Simulation summary

| crystal | symmetry | case | experiment | theory | remark | result |
|---|---|---|---|---|---|---|
| Cr1 F5 Rb2 | P4/mmm | under biaxial strain of +4.5% in the (001) plane, other dimensions fixed | - | DFT-LDA | - | total magnetic moment per atom 0.00 Bohr magnetons per atom |
| Pd3 Ta1 | P63/mmc | - | Pd3 Ta1 (I4/mmm): volume = 15.01 Å³/atom (diffraction) | SevenNet-0 (machine-learned potential) | - | volume per atom 15.6 Å3/atom |
| ordered Sc2Hf0.5Zr0.5Co3 | I4/mmm | - | - | GGA-PBEsol | - | average DOS within approximately ±0.4 eV of the Fermi level 0.616 states/eV per atom; electron spin polarization in an energy window around E_F 14.58 %; modulus of rigidity (Hill average) 62.44 GPa; VRH-averaged elastic modulus E 162.2 GPa; highest Γ-point phonon frequency of the simulation cell 297.0 cm-1; maximum atom-resolved spin moment 0.592 μ_B |
| Mg2ScSn | P4/mmm | at 4 GPa | - | r2SCAN meta-GGA | - | volume per atom 20.4 Å3/atom |
| CuAsS | Pmn21 | - | - | HSE06 hybrid DFT | - | average DOS within approximately ±0.2 eV of the Fermi level 0.262 states/eV per atom |
| Hf4Nb4ZnIn | Cmmm | - | - | HSE12+SOC | - | average DOS within approximately ±0.4 eV of the Fermi level 0.710 states/eV per atom; Hf2Nb2In–Hf2Nb2Zn mixing energy (I4/mmm endmembers as reference) 3.694 meV per atom |
| Co1 Mo1 Pb1 Rh5 | Pmmm | - | - | GGA-PBEsol | - | compression modulus 245 GPa |
| La2FeZnO6 | R-3 | at 15 GPa | - | HSE06 hybrid DFT | doubtful | calculated VBM–CBM gap 2.98 eV |
| Bi1 Ir1 S1 | P213 | - | - | r2SCAN meta-GGA | - | compression modulus 138 GPa |
| Ag1 O2 Sr1 | C2/m | ε = +2.4% along [001], all other strain components zero | - | GGA-PBEsol | - | calculated min. direct gap 0.875 eV |
| Mg6In2N | Fm-3m | - | - | WC | - | volume per atom 19.4 Å3/atom |
| Ga1 K1 Se2 | I4/mcm | - | - | PET-MAD-S 1.6 (machine-learned potential) | - | volume per atom 26.3 Å3/atom |